* ScAlO3(11-20) surface [R3c], 5.1 Å thick film: PBE calculated minimum direct energy gap 3.831 eV
* SiGe(010) surface [Cm], 7.9-Å-thick slab passivated with hydrogen: PBE calculated minimum direct energy gap 1.152 eV
* MgSnO2 [P2_1/m]: PBEsol calculated minimum direct energy gap 2.340 eV
* MgZn2O3 [Cmc21]: HSE06 calculated minimum direct energy gap 3.174 eV; vs observed: MgZn2O3 (alloy, P63mc): band gap 3.99 eV (film, optical transmission)
* InAlPAs(11-20) surface [R3m], 8.2 Å thick film: LDA calculated minimum direct energy gap 1.494 eV
* BaCd2Sb2, slab model of the (10-11) surface, roughly 7 angstroms thick, using the ordered phase's crystallographic axes: PBEsol calculated minimum direct energy gap 0.831 eV
* SnSb2Se2Te2 [R3m]: HSE06 calculated minimum direct energy gap 0.219 eV
* Hg6Si2O7 [C2/m], 2D sheet, N = 2 layers: HSEsol calculated minimum direct energy gap 2.681 eV